Simulation summary

formula & space group & method & theoretical band gap [eV] & experiment \\
\hline
tetragonal LaOCl & P4/nmm & SCAN & 4.6 & - \\
ferroelectric LiTaO3 & R3c & r²SCAN+D4 & 4.4 & optical gap = 4.64 eV (single crystal, optical absorption) \\